Simulation summary

Compound & Symmetry & experiment & Functional & V/N [Å^3/atom] \\
\hline
CaCoO₂ & Cmcm, orthorhombic & - & DFT-r2SCAN & 12.3 \\
FeGa₃₅N₃₆ & P3m1, trigonal & - & DFT-r2SCAN & 11.4 \\
TaVO5 & Pnma & volume = 16.19 Å³/atom (diffraction) & DFT-r2SCAN & 16.4 \\
Ni₂BiS & Pmma, orthorhombic & - & r²SCAN+rVV10 & 17.6 \\
PbZr₄S₈ & R-3m, rhombohedral & - & DFT-r2SCAN & 25.1 \\
Y₂IrO₆ & P321, trigonal & - & DFT-r2SCAN & 13.5 \\
La₃SmFe₄O₁₂ & Pm, monoclinic & - & r²SCAN+U & 12.1 \\
Pd₂GaSb & P2₁/c, monoclinic & - & DFT-r2SCAN & 17.9 \\